Sr2In2SnS7 in P21/m, No. 11 / DD-r2SCANH with spin-orbit coupling / excess of the least direct gap over the band gap by DD-r2SCANH: 0.05 eV
ScTi2N in Cmmm / r²SCAN / width of the hyperbolic range of photon energy: 0.00 eV / chroma C*: 12 / lightness L*: 78 / redness a*: 0.00 / yellowness b*: 12 / least plasma energy over polarisations: 3.16 eV
Ta5W3 in P4/mmm, No. 123, (111)-oriented surface / r2SCAN+rVV10 / surface energy: 3.40 J/m2
PrAgAl2 in R-3m, No. 166 / r²SCAN / formation energy: -0.45 eV/atom
Mg4ZnO5 in C2/m / Boltzmann equation in r2SCAN / share of the lattice thermal conductivity that is tunnelling between modes at 300 K by the Boltzmann equation in r2SCAN: 4.58 % / ratio of the best direction's lattice thermal conductivity to the worst's at 300 K by the Boltzmann equation in r2SCAN: 1.86 / lattice thermal conductivity in its worst direction at 300 K by the Boltzmann equation in r2SCAN: 11.38 W/(m K) / mean width of the phonons, as a share of their frequency, in r2SCAN at 300 K: 1.4 % / mean lattice thermal conductivity at 300 K by the Boltzmann equation in r2SCAN: 16.25 W/(m K)
AsO2 in Pnma, No. 62 / HSE06+D3 / volume: 13.4 Å³/atom; vs measured: volume = 13.63 Å³/atom (diffraction)
BaBi2Ta2O9 in I4/mmm, No. 139 / DD-r2SCANH with spin-orbit coupling / excess of the least direct gap over the band gap by DD-r2SCANH: 0.27 eV
tetradymite (Bi2Te2S) in R-3m, No. 166, temperature: 600, bands: hse06, carriers: holes, doping: 19 / phonons at Γ and the response to a field (r2SCAN+rVV10) / static permittivity, as AMSET was given it: 59.8 / polar phonon's effective energy: 23 meV
MgMn2(PO4)2 in P21/c, No. 14, (10-1)-oriented surface / r2SCAN+U / surface energy: 0.72 J/m2
monoclinic Nb6C5 in C2/m, No. 12 / r²SCAN / volume: 12.2 Å³/atom; vs measured: volume = 12.00 Å³/atom (diffraction)
LuPd2Si in Pnma, No. 62, (201)-oriented surface / r²SCAN / surface energy: 1.55 J/m2
HfSi in Cmcm, (001) surface / r²SCAN / surface energy: 1.93 J/m2
Si2Se in Pmmn / HSE06+D3 / net magnetic moment: 0.00 μB/atom
Ba2AsI in R-3m, No. 166 / HSE06 / computed least direct gap: 1.81 eV
Pd4Al in P213, No. 198 / r²SCAN / density: 10.22 g/cm³ / energy above competing phases: 18 meV/atom / cohesive energy: 4.52 eV/atom / states at Fermi level: 0.40 per eV per atom
Na2PdO2 in Immm, No. 71 / Boltzmann equation in r2SCAN+rVV10 / share of the lattice thermal conductivity that is tunnelling between modes at 300 K by the Boltzmann equation in r2SCAN: 0.70 % / ratio of the best direction's lattice thermal conductivity to the worst's at 300 K by the Boltzmann equation in r2SCAN: 5.35 / lattice thermal conductivity in its worst direction at 300 K by the Boltzmann equation in r2SCAN: 8.98 W/(m K) / mean width of the phonons, as a share of their frequency, at 300 K by the Boltzmann equation in r2SCAN: 1.28 % / mean lattice thermal conductivity at 300 K by the Boltzmann equation in r2SCAN: 23.26 W/(m K)
CuAl2-type Ta2Ni, (301)-oriented surface, non-spin-polarized / r²SCAN / surface energy: 3.06 J/m2
Ti5CN4 in R-3m, No. 166 / r²SCAN / plasma energy in r2SCAN: 6.48 eV / resistivity at 300 K of a square wire 8 nm wide in r2SCAN: 28.2 μΩ cm / phonon-limited resistivity at 77 K by Ziman's formula in r2SCAN: 1.28 μΩ cm / Drude lifetime of the electrons at 300 K in r2SCAN: 6.1 fs / rise of the phonon-limited resistivity with temperature at 300 K in r2SCAN: 0.450 % per K / ratio of the highest to the lowest resistivity by direction in r2SCAN: 1.06
Cd2Ge3O8 in C2/m, No. 12 / HSE06 / computed band gap: 3.60 eV
Ca2V2O7 in P-1, No. 2 / GW (G0W0@r2SCAN) / computed band gap: 5.17 eV; vs measured: band gap = 2.67 eV (powder, UV-visible absorption edge)
RbO3 in P21/c, No. 14 / r2SCAN+U / bulk modulus: 19 GPa
zinc-blende ZnS in F-43m / phonons at Γ and the response to a field (r2SCAN+rVV10) / static permittivity, as AMSET was given it: 8.4 / polar phonon's effective energy: 43 meV
Fe2Rh5Ge in Pbam, No. 55 / r²SCAN / formation energy: -0.30 eV/atom
BaYCuTe3 in Cmcm, No. 63 / HSE06 / complexity factor of the electrons in HSE06: 1.2 / electron mass in HSE06, in the lightest direction: 0.27 mₑ / electron mass in HSE06, in the heaviest direction: 0.77 mₑ / least vertical distance from the electrons' band to the next, near its edge, in HSE06: 0.49 eV / assured complexity factor of the electrons in HSE06: 1.2 / assured density-of-states mass of the electrons in HSE06: 0.51 mₑ
YIr2B2C in I4/mmm, No. 139, (213)-oriented surface / r²SCAN / surface energy: 2.05 J/m2
Ca2NiRh4B4 in Fmmm, No. 69 / r²SCAN / shear modulus: 95 GPa / Young's modulus: 239 GPa
CrO2 in Pnma, No. 62 / r²SCAN / bulk modulus: 135 GPa; vs measured: CrO2 (P42/mnm): bulk modulus = 235 GPa (powder, high-pressure X-ray diffraction)
Mg8ZnN6 in P63/mcm, No. 193 / r²SCAN / volume: 12.4 Å³/atom
Ag2InGaTe4 in I-4 / HSE06 / computed least direct gap: 1.10 eV / density: 5.81 g/cm³ / energy above competing phases: 2 meV/atom; vs measured: AgGa0.5In0.5Te2 (alloy, I-42d): band gap = 1.14 eV (film, optical absorption)
SrCu2O3 in Cmmm, No. 65 / r²SCAN / volume: 13.2 Å³/atom
CaHfN2 in R-3m, No. 166 / HSE06 / computed band gap: 1.44 eV
Hg2CdTe2S in I-4m2, No. 119 / r2SCAN+rVV10 / shear modulus: 12 GPa / Young's modulus: 33 GPa